Computed values

At the GFN1-xTB (tight binding) level, 3R-molybdenum disulfide (R3m) (at 0.5 GPa) (remark: doubtful: it relaxed to a cell whose proportions differ from the given one's by over 8%) shows a mean atomic volume of 17.6 Å^3/atom. Measurements on MoS2 (R3m) at ambient pressure find a volume of 17.68 Å³/atom (diffraction).
At the SevenNet-l3i5 (machine-learned potential) level, EuSi3 (P4/mmm) shows a mean atomic volume of 18.8 Å^3/atom.
At the PBEsol level, ZrNb2MoN4 (P-3m1) (-1% biaxial strain in the (11-20) plane) shows a mean atomic volume of 10.6 Å^3/atom.
According to PBEsol, CsGeI2Br (Pmmm) (+2% biaxial strain in the (001) plane) has a mean atomic volume of 38.5 Å^3/atom.
According to PET-OMat-S (machine-learned potential), ordered Mg7Al0.5Ga0.5 (Amm2) has a mean atomic volume of 21.9 Å^3/atom.
At the PBE level, Ni2P (Fm-3m) shows a mean atomic volume of 12.1 Å^3/atom. Measurements on Ni2P (P-62m) find a volume of 11.17 Å³/atom (diffraction).
At the PBEsol level, CoPdGe2 (P2_1) shows a mean atomic volume of 13.8 Å^3/atom.
According to GFN1-xTB (tight binding), ordered Hf0.25Ti0.75N (Cmmm) has a mean atomic volume of 9.3 Å^3/atom.
At the PET-OMAD-S (machine-learned potential) level, ScAlGaN3 (P3m1) shows a mean atomic volume of 9.6 Å^3/atom.
According to PBE, PbZnSSe (Pmm2) has a mean atomic volume of 26.6 Å^3/atom.
At the PET-MAD-S 1.6 (machine-learned potential) level, W2MoSi6 (C222) shows a mean atomic volume of 13.3 Å^3/atom.
According to Stillinger-Weber (force field), ordered CdS0.2Te0.8 (R3m) has a mean atomic volume of 32.0 Å^3/atom.
According to PBEsol, aluminum phosphate (I-4) has a mean atomic volume of 15.7 Å^3/atom. Experimentally, AlPO4 (I-4) has a volume of 12.94 Å³/atom (diffraction).
At the PET-OMat-S (machine-learned potential) level, GaIn5N6 (P-6m2) shows a mean atomic volume of 14.8 Å^3/atom.
At the PBEsol level, Ba4Nb2O9 (P6_3/m) (+0.8% biaxial strain in the (0001) plane) shows a mean atomic volume of 17.6 Å^3/atom.
According to PET-OMAD-S (machine-learned potential), NbSiC2 (R3m) (-0.75% uniaxial strain along [1-100]) has a mean atomic volume of 12.1 Å^3/atom.
At the MACE-MPA-0 (machine-learned potential) level, CuIn2GeO6 (P-6m2) shows a mean atomic volume of 12.1 Å^3/atom.
According to LDA, ordered Ga2S1.5Te1.5 (Immm) has a mean atomic volume of 21.0 Å^3/atom.
According to vdW-DF-C09, rutile magnesium fluoride (P4_2/mnm) (+1.6% uniaxial strain along [110]) has a mean atomic volume of 11.2 Å^3/atom. Experimentally, unstrained MgF2 (P42/mnm) has a volume of 10.88 Å³/atom (diffraction).
According to CHGNet 0.3.0 (machine-learned potential), copper (Fd-3m) has a mean atomic volume of 12.5 Å^3/atom. Measurements on Cu (Fm-3m) find a volume of 11.83 Å³/atom (diffraction).
At the rev-vdW-DF2 level, PbV2O6 (C2/m) shows a mean atomic volume of 14.2 Å^3/atom.
According to LDA, Li3Cd (Fm-3m) has a mean atomic volume of 16.3 Å^3/atom.
According to PBE, ordered Ba0.5Ca0.5Si2 (P2/m) (-1% uniaxial strain along [010]) has a mean atomic volume of 23.8 Å^3/atom.
At the SCAN level, Hf2CoNi2Si4 (Imm2) (at 10 GPa) shows a mean atomic volume of 13.4 Å^3/atom.